Computed values

When PbSn3Te4 [Cmmm] is calculated with r2SCAN meta-GGA, the mean atomic volume is 33.0 Å³/atom. When CsSnTlCl6 [P312] is calculated with DFT (PBEsol), the mean atomic volume is 36.5 Å³/atom. We ran DFT (PBEsol) on ordered AgInS1.5Se0.5 [C2] and found that its mean atomic volume is 24.6 Å³/atom. When Cs2AgCuTe2 [Amm2] is calculated with HSE12s, the mean atomic volume is 36.7 Å³/atom. When ordered LiMg0.5Zn0.5As [P-4m2] is calculated with PET-MAD-S 1.6 (machine-learned potential), the mean atomic volume is 18.3 Å³/atom. We ran PET-OMAD-S (machine-learned potential) on ordered K2Te0.5Se0.5 [P4/mmm] and found that its mean atomic volume is 40.3 Å³/atom. We ran DFT (PBEsol) on RbKAlF5 [Pmmm] and found that its mean atomic volume is 17.0 Å³/atom. When TiFeIrIn [F-43m] is calculated with SOGGA, the mean atomic volume is 14.4 Å³/atom. When ordered Hg0.8Zn0.2S [I-4m2] (uniaxial strain ∥ [100]: -0.5%) is calculated with vdW-DF-cx, the mean atomic volume is 24.0 Å³/atom. We ran HSE06 hybrid DFT on ordered CsBa0.25Sr0.75Bi [I-42m] and found that its mean atomic volume is 52.0 Å³/atom. When MgCd2HgTe4 [Pm] (at 2 GPa) is calculated with PBE0, the mean atomic volume is 33.3 Å³/atom. Experimentally, unstrained AgZnPO4 (P21/c) has a volume of 14.08 Å³/atom (296 K, diffraction). When AgZnPO4 [I-4] (+0.8% (001) biaxial strain) is calculated with SevenNet-0 (machine-learned potential), the mean atomic volume is 14.9 Å³/atom. When Pb4SnS5 [I4/mmm] is calculated with DFT (PBEsol), the mean atomic volume is 25.3 Å³/atom. When CdGeP2 (I-42d) is measured, the volume is 22.15 Å³/atom (diffraction). When chalcopyrite CdGeP2 [I-42d] is calculated with DFT-LDA, the mean atomic volume is 21.8 Å³/atom. We ran DFT (PBEsol) on ZrNb2Si2C5 [R3m] and found that its mean atomic volume is 12.9 Å³/atom. When La5YAu4In2 [I4mm] is calculated with HSE06 hybrid DFT, the mean atomic volume is 27.7 Å³/atom. We ran MS0 on stannite Cu2HgGeTe4 [I-42m] and found that its mean atomic volume is 27.8 Å³/atom. When Rb2NaRhF6 (Fm-3m) is measured, the volume is 15.31 Å³/atom (diffraction). We ran HSE06 hybrid DFT on Rb2NaRhF6 [Fm-3m] and found that its mean atomic volume is 15.6 Å³/atom. Experimentally, MgTl (Pm-3m) has a volume of 23.88 Å³/atom (diffraction). When B2 MgTl is calculated with PET-OMAD-S (machine-learned potential), the mean atomic volume is 23.5 Å³/atom. We ran HSE06 hybrid DFT on Ru5Ni [P-6m2] (+2.4% uniaxial strain along [1-100]) and found that its mean atomic volume is 13.0 Å³/atom. When Mg4LaAg [P4/mmm] is calculated with MACE-MPA-0 (machine-learned potential), the mean atomic volume is 24.2 Å³/atom. In the lab, unstrained BaSiF6 (R-3m) shows a volume of 13.08 Å³/atom (diffraction). We ran PET-MAD-S 1.6 (machine-learned potential) on BaSiF6 [Fm-3m] (+4.5% biaxial strain in the (001) plane) and found that its mean atomic volume is 21.3 Å³/atom. Measurements on unstrained NaO3 (Imm2) find a volume of 13.33 Å³/atom (diffraction). When NaO3 [P21] (uniaxial strain ∥ [001]: +0.5%) is calculated with vdW-DF-C09, the mean atomic volume is 13.1 Å³/atom. When Co3NCl2I [Pm] is calculated with rVV10 (remark: doubtful), the mean atomic volume is 18.8 Å³/atom.